compound; space group; system; functional; remark; result; experiment
theta-Al2O3; -; neutral Al vacancy (6-fold site), periodic cell with 30 atoms; PBEsol; -; "net spin moment of the cell 3 μB; largest spin moment on one atom 0.426 μB"; -
ordered K0.5Li0.5Ag3Se2; Cm, monoclinic; -; PBEsol; -; formation energy -0.33 eV/atom; -
ordered Si0.5Ge0.25Sn0.25; P-4m2, tetragonal; Sn-site Sb, +0.75% biaxial strain in the (001) plane, 1/8 doping; PBE; doubtful; substitution energy 0.55 eV; -
L10 NiFe; P4/mmm, tetragonal; (110) surface, film thickness 7.0 Å; r2SCAN; -; work function 4.61 eV; -
ordered Ta0.5Nb0.5B2; Immm, orthorhombic; -; SevenNet-l3i5 (machine-learned potential); -; bulk modulus 297 GPa; -
ordered Sn0.5Ge0.5Bi2Se4; Cm, monoclinic; nanosheet, 2L; MACE-MPA-0+D3(BJ) (machine-learned potential); -; cleavage energy 0.36 J/m2; -
WTaS4; P-3m1, trigonal; -; optB88-vdW; -; density of states within about 0.4 eV of the Fermi level 0.321 states/eV per atom; -
KBe2BO3F2; R32, rhombohedral; O-site N, on 1 of 12 sublattice sites; PBE; -; "net spin moment of the cell 1 μB; largest spin moment on one atom 0.402 μB"; -
SnGe3Si8; P3m1, trigonal; Si-site Sb (site 5 of 8), on 1 of 24 sublattice sites; PET-MAD-S 1.6 (machine-learned potential); -; substitution energy 0.64 eV; -
ordered Mg2Sn0.5Si0.5O4; F-43m, cubic; -; PBEsol; -; static dielectric constant 9.5; -
hexagonal NbSi2; -; (0001) surface, film thickness 4.4 Å; PBEsol; -; "mean distance to the nearest neighbour 2.562 Å; distance between the film's outermost nuclei 2.296 Å; shortest distance between two atoms 2.562 Å"; -
LiIn2; P-3m1, trigonal; Li-site Ga, Ga doping level: 25%; PBE; -; "lattice constant a 3.341 Å; lattice constant c 7.343 Å; mean distance from the doped site to its 12 nearest neighbours 3.193 Å; change in volume per atom 1.553 %"; -
LuGa3; Pm-3m; -; PBEsol; -; volume 17.8 Å³/atom; volume = 18.11 Å³/atom (diffraction)
In2Ga4Se3S3; -; nanosheet; HSE06; doubtful; electron affinity 3.59 eV; -
TiCuAl4; I4/mmm, tetragonal; Al-site Ge, Ge doping level: 25%; PBEsol; -; "lattice constant a 6.220 Å; lattice constant c 5.540 Å; mean distance from the doped site to its 6 nearest neighbours 2.639 Å; change in volume per atom -2.517 %"; -
GeScInSe4; I-4m2, tetragonal; -; r2SCAN; -; density of states within about 0.4 eV of the Fermi level 0.172 states/eV per atom; -
α-Fe; -; (110) surface, film thickness 7.9 Å; r2SCAN; doubtful: it includes the strain energy of another functional's geometry; surface energy 2.45 J/m2; Fe (Im-3m): mean surface energy = 1.95 J/m²
AgCuHgI4; P222, orthorhombic; -; HSE06; -; calculated gap between filled and empty levels 1.661 eV; -
ordered In0.5Ga0.25Al0.25Sb; R3m, rhombohedral; -; PBE; -; formation energy -0.12 eV/atom; -
B20 NiSi; -; -; PBE; -; formation energy -0.41 eV/atom; NiSi (Pnma): formation enthalpy = -20.5 kcal/mol, or -0.444 eV/atom (298 K, listed as formation energy)
Li2AgIn; F-43m, cubic; (110) surface, film thickness 9.2 Å; SevenNet-l3i5 (machine-learned potential); -; surface energy 0.51 J/m2; -
scheelite ZrGeO4; -; (001) surface, film thickness 10.5 Å; LDA; -; ionization potential 7.79 eV; -
IrTe2; Pa-3; -; vdW-DF-cx; -; density of states within about 0.4 eV of the Fermi level 0.667 states/eV per atom; -
In2AlAs3; P3m1, trigonal; neutral As vacancy (next to 4 In), periodic cell with 24 atoms; PBE0; doubtful; "net spin moment of the cell 0.500 μB; largest spin moment on one atom 0.052 μB"; -
Li2AgCl3; Immm; neutral Cl interstitial, 30-atom cell, from the pure elements; SevenNet-l3i5+D3(BJ) (machine-learned potential); -; formation energy 0.53 eV; -
LiCu2F5; Cmcm; (001) surface, 4.9 Å film; PBEsol; -; electron affinity 7.19 eV; -
Cu2OSe; P-4m2, tetragonal; -; rSCAN; -; density of states within about 0.4 eV of the Fermi level 0.400 states/eV per atom; -
Nb4S3Se4Te; Cm; -; rev-vdW-DF2; -; volume 21.8 Å³/atom; -
CdZnSnGeO6; R3; -; r2SCAN; -; "calculated widest gap near the Fermi level 2.283 eV; calculated gap between filled and empty levels 2.283 eV"; -
BaCd2P2; P-3m1, trigonal; (10-11) surface, film thickness 3.4 Å; PBE+D4; doubtful: it includes the strain energy of another functional's geometry; surface energy 0.59 J/m2; -
GeSi5N8; Pm; O substituting for N (site 6 of 8), 1 in 16; PBEsol; -; substitution energy 0.88 eV; -
ordered Mg0.5Cd0.5S0.5Te0.5; R3m, rhombohedral; (11-20) surface, film thickness 8.6 Å; RPBE+D3; -; ionization potential 5.71 eV; -